* Hf2Ru2SiGe (space group P-6m2), 2 + 2 superlattice: AM05 cell volume per atom 15.9 Å3/atom
* LaZrP2 (space group R-3m): r2SCAN meta-GGA cell volume per atom 22.4 Å3/atom
* MgCd2Al (space group Cmcm): PET-OMAD-S (machine-learned potential) cell volume per atom 20.0 Å3/atom
* TaMoVCrC2 (space group Pm), 1/1 superlattice: r2SCAN meta-GGA cell volume per atom 11.7 Å3/atom
* TiIrRhZn (space group F-43m): r2SCAN meta-GGA cell volume per atom 14.0 Å3/atom
* TiFe2Ga (space group P4/mmm): r2SCAN meta-GGA (remark: doubtful: it relaxed to a cell whose proportions differ from the given one's by over 8%) cell volume per atom 13.2 Å3/atom; vs lab value: TiFe2Ga (Fm-3m): volume 12.54 Å³/atom (diffraction)
* Cs2BiSbTe4 (space group Pm), 2/2 superlattice: rMS-RPBEl cell volume per atom 42.0 Å3/atom
* Hf4Os2Al3In3 (space group P-3m1), 2/2 superlattice: HSE06 hybrid DFT cell volume per atom 18.3 Å3/atom
* SrZn2Bi2 (space group I4/mmm): r2SCAN meta-GGA cell volume per atom 27.4 Å3/atom
* AuAlSn (space group P4_2/mmc), 1/1 superlattice: SevenNet-l3i5 (machine-learned potential) cell volume per atom 22.3 Å3/atom
* BaSrMg2P2H2 (space group P3m1), 2 + 2 superlattice: PET-OMat-S (machine-learned potential) cell volume per atom 20.4 Å3/atom
* Nb2Ti2MoWCo2 (space group Pma2), 2/2 superlattice: DFT (PBEsol) cell volume per atom 14.6 Å3/atom
* A15 Mo3Ge: LAK cell volume per atom 15.6 Å3/atom
* SrCdSb2 (space group P4/nmm): HSE06 hybrid DFT cell volume per atom 29.8 Å3/atom
* VMo2 (space group P-3m1): HSE06 hybrid DFT cell volume per atom 14.6 Å3/atom
* Co2Al2Ge (space group P-3m1): DFT (PBEsol) cell volume per atom 13.3 Å3/atom